Cs2Mn(SO4)F3 (P21/c): calculated and measured properties

Volume
- calculated, r²SCAN+U: 18.15 Å³/atom
- measured: 17.89 Å³/atom (diffraction)